Calculated properties

O_N (next to 1 Al and 3 Sc) in ordered Sc0.5Al0.5N [P3m1, trigonal] (1 in 18) was studied in PBEsol, where its energy of substitution equals -1.76 eV.
Within PBEsol, Mn2CuAuIn8 [P422, tetragonal] (remark: not the ground state) is found to have a mean density of states in a window of roughly ±0.4 eV centred on E_F of 0.617 states/eV per atom, a spin polarization ratio near the Fermi energy of -26.87 % and a maximum local spin moment of 3.149 μ_B.
Within LDA, anti-CdCl2-type caesium oxide (11-20) (4.1 Å film) is found to have an ionization energy of 2.38 eV.
Neutral H_i in rock-salt zinc oxide (32-atom cell, Zn-rich) was studied in PBE+D3(BJ), where its formation energy equals 1.95 eV.
Within PBE+D3(BJ), a sheet of TaMoSe4 [Cm, monoclinic] (1 layer) is found to have an energy of cleavage of 0.62 J/m2.
D0a Cu3Al (001) (9.1 Å film) was studied in LDA, where its mean density of states in a window of roughly ±0.2 eV centred on E_F equals 0.315 states/eV per atom.
The (111) surface of Cu3Pt [Pm-3m] (8.6 Å film) was studied in PW91 (remark: doubtful: it includes the strain energy of another functional's geometry), where its surface formation energy equals 1.39 J/m2.
Within PBEsol0, GaAl2N3 [P3m1, trigonal] is found to have a calculated largest energy gap near the Fermi level of 4.940 eV and a calculated occupied-unoccupied gap of 4.940 eV. In experiments on GaAl2N3 (alloy, P63mc), the band gap is 4.87 eV (film, optical transmittance and reflectance).
Li2ZnSi2O6 [P2] was studied in r²SCAN, where its m_h* (harmonic average over directions) equals 2.337 m₀.
Mo4GaSe8 [F-43m, cubic] was studied in PBEsol, where its lattice parameter a equals 10.12 Å. In experiments on it, a = 10.161 Å (100 K, diffraction).
Sr2HfSnO6 (100) [I4/m, tetragonal] (8.5 Å film) was studied in SevenNet-l3i5 (machine-learned potential), where its surface formation energy equals 1.13 J/m2.
Within AM05, HfPdAl (110) [F-43m, cubic] (10.9 Å film) is found to have a mean density of states in a window of roughly ±0.2 eV centred on E_F of 1.147 states/eV per atom.
In2GaAl2P5 [R3m, rhombohedral] was studied in HSE06+D3(BJ), where its calculated energy gap equals 2.02 eV.
Within PBE, a (110) film of SrTe (about 9 Å thick, with Zn for the outermost Sr) is found to have an electron affinity (EA) of 5.47 eV.
Cs2AgInBr3Cl3 [Fmm2, orthorhombic] was studied in PBE (remark: doubtful: it includes the strain energy of another functional's geometry), where its E_mix (ref. Cs2AgInCl6 and Cs2AgInBr6, both Fm-3m) equals 4.927 meV per atom.
Within LDA, neutral V_Na in NaLaOSe [R3m, rhombohedral] (28-atom cell, from the pure elements) (remark: doubtful: it includes the strain energy of another functional's geometry) is found to have a formation energy of 2.54 eV.
Within rSCAN, wurtzite AlAs [P63mc] is found to have a mean atomic volume of 22.9 A^3/atom. Experimentally, AlAs (F-43m) has a volume of 22.67 Å³/atom (diffraction).
Ge3Si3N8 [P-6] was studied in PBEsol, where its lattice parameter a equals 7.833 Å and its c lattice constant equals 2.994 Å.
Within PBE, neutral Li_i in sodium chromate [Cmcm, orthorhombic] (28-atom cell) is found to have a M_tot per cell of 1 μ_B and a maximum local spin moment of 0.366 μ_B.
ordered AlAs0.75P0.25 [P-43m, cubic] was studied in PET-MAD-S 1.6+D3(BJ) (machine-learned potential), where its polycrystalline longitudinal sound velocity equals 6.115 km/s, its transverse sound velocity v_t of the polycrystalline aggregate equals 3.496 km/s and its Debye temperature from elastic constants equals 412.8 K.
rock-salt titanium nitride (001) [Fm-3m, cubic] (10.5 Å film) was studied in MEAM (force field), where its surface formation energy equals 1.30 J/m2.
Within PBE, PdPtGe [Pm, monoclinic] is found to have a mean density of states in a window of roughly ±0.4 eV centred on E_F of 0.219 states/eV per atom.
ScBS3 [R-3c, rhombohedral] was studied in r²SCAN, where its mean atomic volume equals 19.2 A^3/atom.
Within PBEsol, the (100) surface of BaAg2As2 [I4/mmm] (9.0 Å film) is found to have a mean distance to the closest neighbouring atom of 2.721 Å, a film thickness (nucleus to nucleus) of 6.868 Å and a shortest interatomic distance of 2.485 Å.